{"compound": "wurtzite CdS", "system": "-0.5% uniaxial strain along [1-100]", "method": "rSCAN", "computed smallest direct gap [eV]": 1.412, "experiment": "unstrained CdS (wurtzite, P63mc): band gap = 2.42 eV (at Γ)"}
{"compound": "LaSi2", "space_group": "I41/amd", "system": "on the lattice of CmSi2", "method": "PBEsol", "mean distance to the nearest neighbour [Å]": 2.548, "mean distance from the La site to its 12 nearest neighbours [Å]": 3.047}
{"compound": "HfSiC2", "space_group": "P6_3mc", "method": "PBEsol", "mean electron mass [m_e]": 0.48}
{"compound": "Na2SrSiSe4", "space_group": "I-42m", "method": "PET-OMat-S (machine-learned potential)", "remark": "doubtful: the cell is unstable against strain in DFT", "elastic constant C11 [GPa]": 47.79, "elastic constant C12 [GPa]": 10.36, "elastic constant C13 [GPa]": 15.53, "elastic constant C33 [GPa]": 47.34, "elastic constant C44 [GPa]": 7.71}
{"compound": "Zn2Pb2GeO8", "space_group": "C2/m", "method": "r2SCAN", "remark": "doubtful", "hole mass (harmonic mean over directions) [m_e]": 3.199}
{"compound": "Ga6AlInAs7Sb", "space_group": "Cm", "system": "-0.5% uniaxial strain along [001]", "method": "LAK", "computed smallest direct gap [eV]": 1.067}
{"compound": "L12 SnNi3", "space_group": "Pm-3m", "method": "LDA", "density of states within about 0.2 eV of the Fermi level [states/eV per atom]": 0.655, "mean Fermi velocity [10⁵ m/s]": 1.599, "shear modulus (Hill average) [GPa]": 95.72, "Young's modulus (Hill average) [GPa]": 249.3, "elastic constant C11 [GPa]": 305.8, "elastic constant C12 [GPa]": 162.4}
{"compound": "Co-Cu-Al compound Co5CuAl4", "space_group": "P4/mmm", "system": "at 10 GPa", "method": "LDA", "density of states within about 0.2 eV of the Fermi level [states/eV per atom]": 0.710, "largest spin moment on one atom [μB]": 0.021}
{"compound": "Ti3SiB", "space_group": "Cmcm", "method": "r2SCAN", "density of states within about 0.2 eV of the Fermi level [states/eV per atom]": 0.642, "shear modulus (Hill average) [GPa]": 70.42, "Young's modulus (Hill average) [GPa]": 182.9, "Poisson's ratio (Hill average)": 0.298, "longitudinal speed of sound in a polycrystal [km/s]": 7.569, "transverse speed of sound in a polycrystal [km/s]": 4.057}
{"compound": "Sc-Pd-Ni compound Sc3PdNi2", "space_group": "P4/mmm", "method": "r2SCAN", "volume [Å³/atom]": 16}
{"compound": "gadolinium copper oxide Gd2CuO4", "space_group": "I4/mmm", "system": "-0.8% uniaxial strain along [100]", "method": "r2SCAN", "computed band gap [eV]": 0.0, "experiment": "unstrained Gd2CuO4 (I4/mmm): band gap = 1.41 eV (powder, diffuse reflectance)"}
{"compound": "RuPdAs", "space_group": "F-43m", "system": "on the lattice of RuPdP", "method": "r2SCAN", "density of states within about 0.2 eV of the Fermi level [states/eV per atom]": 0.362, "mean Fermi velocity [10⁵ m/s]": 7.710}